tetragonal CoAlGe (100) (space group P4/nmm), d_slab = 9.7 Å | r2SCAN | calculated energy gap: 0.0 eV
hexagonal palladium sulfide (space group P6_3/mmc) | PBEsol | atomic volume: 16 Å³/atom; vs experimental value: PdS (P42/m): volume 17.08 Å³/atom (diffraction)
HfPdIn2 (space group P4/mmm), Ge substituting for In, 1 in 16 | WC | density of states N(E) averaged over approximately E_F ± 0.4 eV: 0.414 states/eV per atom
Ga8As3Sb5 (space group P1), neutral As vacancy (site 1 of 3), 32-atom cell | HSE06 | density of states N(E) averaged over approximately E_F ± 0.4 eV: 0.088 states/eV per atom